Simulation summary

SnSTe (F-43m), (001) surface, 5.6 Å film by GGA-PBEsol (remark: doubtful: it includes the strain energy of another functional's geometry) → specific surface energy 0.28 J/m2
ZrSnS$_{4}$ (C2/m, monoclinic), sheet, layer number N = 1 by PET-OMat-S (machine-learned potential) (remark: doubtful: it includes the strain energy of another functional's geometry) → formation energy per atom -0.91 eV per atom
AgAu$_{11}$In$_{2}$Sn$_{2}$ (I4/mmm, tetragonal) by PET-MAD-S 1.6 (machine-learned potential) → highest zone-center phonon frequency of the computed cell 139.7 1/cm
Ba$_{2}$Sc$_{4}$HfZrO$_{12}$ (Pm, monoclinic) by GGA-PBE (remark: doubtful: it includes the strain energy of another functional's geometry) → formation energy per atom -3.27 eV per atom
In3AlGa2P3As3 (Cm), (010) surface, 6.1 Å film by GGA-PBEsol → VBM depth below vacuum 5.26 eV
PtPdSi$_{2}$ (Pmn2$_{1}$, orthorhombic), Si$_{i}^{0}$ center, 32 atoms per supercell, pure elements as reference by GGA-PBE → formation energy E$_{f}$ 3.75 eV
Ta$_{2}$Si (ditantalum silicide) (Ibam, orthorhombic), Ga$_{Si}$ center, doped at 1 in 8, biaxially strained by -1% in the (100) plane by GGA-PBE (remark: doubtful: it includes the strain energy of another functional's geometry) → energy of substitution 1.05 eV
AlGaB$_{3}$N$_{2}$P$_{3}$ (Cm, monoclinic) by GGA-PBEsol → cell volume per atom 12.1 A^3/atom
WCr$_{3}$O$_{8}$ (Cmmm, orthorhombic), V$_{O}^{0}$ center (site 1 of 3), 24 atoms per supercell, pure elements as reference by GGA-PBE (remark: doubtful: it includes the strain energy of another functional's geometry) → formation energy E$_{f}$ 4.20 eV
zinc-blende gallium phosphide (110) (F-43m, cubic), film thickness 5.8 Å by LAK (remark: doubtful: it includes the strain energy of another functional's geometry) → specific surface energy 0.97 J/m2; vs measured: surface energy = 1.9 J/m² (zinc-blende, (110) face)
WZ indium phosphide, Ge$_{P}$ center, with 25% germanium by GGA-PBE → lattice constant a 4.197 Å, unit-cell parameter c 7.156 Å, ⟨d$_{NN}$⟩ (dopant site, 4-fold coordination) 2.712 Å, relative variation of the volume per atom 3.247 %
3R-MoS2 (R3m), sheet, 2 layers by non-SCC DFTB+LJ (tight binding) → calculated smallest direct gap 2.102 eV
HfTiO$_{4}$ (hafnium titanate) (P2$_{1}$2$_{1}$2, orthorhombic), (010) surface plane, film thickness 7.6 Å by revPBE (remark: doubtful: it includes the strain energy of another functional's geometry) → specific surface energy 1.09 J/m2
Ag$_{3}$Sb (Pmm2, orthorhombic) by PET-OMAD-S (machine-learned potential) → cell volume per atom 18.9 A^3/atom; vs measured: volume = 18.93 Å³/atom (diffraction)
In$_{3}$GaPAs$_{3}$ (R3m, rhombohedral), In$_{P}^{0}$ center, 32 atoms per supercell, pure elements as reference by r²SCAN (remark: doubtful: it includes the strain energy of another functional's geometry) → formation energy E$_{f}$ 1.52 eV
rutile vanadium dioxide, Vac$_{V}^{0}$ center, in the vanadium-rich limit, using a cell of 24 atoms by GGA-PBEsol → formation energy E$_{f}$ 4.75 eV